Hf2SnSe6 [P-3m1], +1.5% biaxial strain in the (0001) plane by N12-SX → calculated band gap 1.3 eV
Na2LiFe3O6 [C2/m] by HSE06 → calculated band gap 2.7 eV
Al₃NPAs [P3m1], +2% uniaxial strain along [1-100] by r2SCAN+D4 → calculated band gap 0.0 eV
Cd₃ZnO₄ [P4̄3m], +0.5% biaxial strain in the (110) plane by r2SCAN → calculated band gap 0.2 eV; vs experiment: unstrained Cd3ZnO4 (alloy, Fm-3m): optical gap 2.8 eV
GaAlBP₃ [P3m1], +1.5% biaxial strain in the (0001) plane by PBEsol → calculated band gap 0.9 eV
Ta₂VPt [P4/mmm] by HSE06 → calculated band gap 0.0 eV
CdPbSeTe [P3m1], at 1.5 GPa by HSEsol (remark: doubtful: the gap is so narrow that the bands may be crossed or inverted) → calculated band gap 0.1 eV
PtAlF₆ [C2/m], on the lattice of PtInF6 by r2SCAN+rVV10 → calculated band gap 0.0 eV